DFT results

- chalcopyrite MgSiN2, +0.75% biaxial strain in the (001) plane: MACE-MPA-0 (machine-learned potential) energy relative to the unstrained cell 0.548 meV/atom, mean in-plane stress, positive in tension 1.071 GPa
- ordered Ge0.5Sn0.5Se2, two-dimensional (2D) nanosheet, on the lattice of HfSnSe4: HSE06 hybrid DFT ionization potential 6.33 eV
- Au5CoSn2 (space group Pmm2), at 2.5 GPa: GGA-PBE density of states at the Fermi level 0.550 states/eV per atom, spin polarisation near the Fermi level -41.16 %, largest spin moment on one atom 1.527 μB
- Sb2Se2Te (space group R3m, #160): r²SCAN+rVV10 computed band gap 0.38 eV
- Sc2PtCdZn2 (space group Amm2): PET-OMAD-S (machine-learned potential) energy of formation -0.57 eV per atom
- Mn2SnS4 (space group Cmmm): r2SCAN meta-GGA largest spin moment on one atom 4.294 μB
- LaVMo2 (space group P2/m): GGA-PBE density of states within about 0.2 eV of the Fermi level 1.058 states/eV per atom, mean Fermi velocity 3.245 10⁵ m/s
- Te (space group C2/m, #12): PBEsol+SOC (remark: doubtful: the k-mesh, or the interpolation on it, may be too coarse) density of states within about 0.4 eV of the Fermi level 0.486 states/eV per atom
- intermetallic K2TlIn (space group F-43m, #216), -2.4% uniaxial strain along [110], other dimensions held: GGA-PBE density of states within about 0.2 eV of the Fermi level 0.241 states/eV per atom, mean Fermi velocity 5.525 10⁵ m/s, energy relative to the unstrained cell 1.534 meV/atom, uniaxial stress, positive in tension -0.588 GPa
- ordered Cs0.5Rb0.5Br (space group P4/mmm, #123): GGA-PBE computed smallest direct gap 4.290 eV
- hafnium vanadium silicide HfVSi2 (space group R-3m, #166): r2SCAN meta-GGA energy of formation -0.33 eV per atom
- ordered GaP0.6As0.4 (space group R3m, #160): WC computed band gap 0.69 eV [expt.: GaP0.6As0.4 (alloy, F-43m): band gap = 2.1 eV (300 K)]